r²SCAN gives AcRuSi3 (actinium ruthenium silicide) (space group I4mm) a net magnetic moment μ of 0.00 Bohr magnetons per atom.
RPBE predicts that the (011) surface of LuCoNi (space group Imma) has a non-dissociative N2 adsorption energy with the RPBE functional of -1.13 eV.
HSE06 gives Mg3Co2O6 (magnesium cobalt oxide) (space group C2/m) a calculated bandgap energy of 3.91 eV.
Quantum ESPRESSO (PBE, equivalent core) predicts that the Si–NH–Si dimer capped with F (left) and Cl (right) at +1 percent applied strain has a right-atom Si 2p core level shift of 1.35 eV.
PBE gives Pt3BBi (space group P4mm) a heat of formation of -0.17 eV per atom.
VASP (PBE, rigid bands) gives H|Ge1Si1|H at +0.4% strain with 16.5×10¹² holes per cm² an electric-field-induced change in Eg of 29 meV.
r²SCAN gives the (0001) surface of NiGe2Te2Se2 (space group R-3m) a WF of 4.89 eV.
PBE predicts that Ag–1% Zr with a grain size of 200 nm and Σ5(310) grain boundaries has a segregation energy E_seg of -0.696 eV.
r²SCAN predicts that CuGaCl4 (copper gallium chloride) (space group P-42c) has a high-frequency dielectric constant ε∞ (r2SCAN) of 3.17.
r2SCAN+rVV10 predicts that the (10-12) surface of SrCd2I6 (strontium cadmium iodide) (space group P-31m) has a surface formation energy of 0.14 J/m^2.
HSE06 gives YBiF6 (yttrium bismuth fluoride) (space group Pmn2_1) a calculated minimum direct band gap of 7.17 eV and a calculated band gap with SOC of 5.75 eV.
r2SCAN+rVV10 predicts that rhombohedral lanthanum oxide fluoride has a heat of formation of -4.08 eV per atom. When LaOF (R-3m) is measured, the formation enthalpy is -1211 kJ/mol (powder, 298 K, oxide melt drop solution calorimetry).
r²SCAN gives the (11-20) surface of ScMo6S8 (scandium molybdenum sulfide) (space group R-3) a WF of 5.26 eV.
r²SCAN predicts that aluminum thallium sulfate (TlAl(SO4)2) (space group P-3) has a heat of formation of -1.86 eV per atom.
VASP (PBEsol) predicts that Si:B (N_B = 10^19.84 cm⁻³, T_growth = 1200 °C) has a decimal logarithm of the hole number density per cubic centimetre of 19.84, a log₁₀(solubility/cm⁻³) of 20.22 and a chemical-potential supersaturation of -0.142 eV.
r2SCAN+rVV10 gives GaGe14VO32 (space group Cmmm) a volumetric mass density of 6.13 g/cm3, an E_hull (compound itself excluded from the hull) of 12 meV per atom and a cohesive energy of 5.20 eV per atom.